First-principles data

LuEu<sub>4</sub>Mo<sub>2</sub>B<sub>7</sub> (Cmmm, no. 65)
functional: PBE+U
maximum site-projected spin moment: 6.680 Bohr magnetons

NiAl<sub>4</sub> (I4/mmm, no. 139)
functional: GGA-PBEsol
ρ<sub>0λ</sub> along c: 11.27 10⁻¹⁶ Ω m²

Ba<sub>3</sub>B<sub>6</sub>Ge<sub>2</sub>O<sub>16</sub> (P-1, no. 2)
functional: GGA-PBEsol
computed E<sub>g</sub>^dir: 4.429 eV

Pb3HfTi2S9 (Cmmm)
functional: GGA-PBE
remark: doubtful: it includes the strain energy of another functional's geometry
ΔE<sub>f</sub>: -0.89 eV/atom

CdCl2-type NiCl<sub>2</sub>, ε<sub>biax</sub> = +1% in the (0001) plane
functional: rev-vdW-DF2
atomic volume: 19.7 A^3/atom
experimental value: unstrained NiCl2 (R-3m): volume = 20.31 Å³/atom (diffraction)

CaF2 (Fm-3m), +2% biaxial strain in the (001) plane
functional: GGA-PBEsol
computed energy band gap: 6.90 eV
experimental value: unstrained CaF2 (Fm-3m): band gap = 12.1 eV

FeAlO3 (R32)
functional: GGA-PBEsol
computed E<sub>g</sub>^dir: 0.786 eV

CoCuSi<sub>2</sub> (Pmc2<sub>1</sub>, no. 26), (001) plane strained biaxially by +2%, remaining dimensions unchanged
functional: GGA-PBE
DOS near E<sub>F</sub> (about ±0.2 eV): 0.327 states/eV per atom

wurtzite AlAs (P63mc), -3% biaxial strain in the (0001) plane
functional: MACE-MPA-0+D3(BJ) (machine-learned potential)
atomic volume: 22.0 A^3/atom
experimental value: unstrained AlAs (F-43m): volume = 22.67 Å³/atom (diffraction)

CdMnSeTe (Cm), -1.5% uniaxial strain along [100]
functional: r²SCAN
computed energy band gap: 1.06 eV

ordered Ga<sub>0.5</sub>Al<sub>0.5</sub>N (P3m1, no. 156), ε<sub>biax</sub> = +4.5% in the (0001) plane
functional: GGA-PBEsol
atomic volume: 11.6 A^3/atom

Pt2Mo-type VNi<sub>2</sub> (Immm, no. 71), ε<sub>biax</sub> = +0.75% in the (010) plane
functional: MEAM (force field)
remark: doubtful: it relaxed to a cell whose proportions differ from the given one's by over 8%
strain energy: 2.125 meV atom⁻¹
average in-plane stress (tensile positive): 3.659 GPa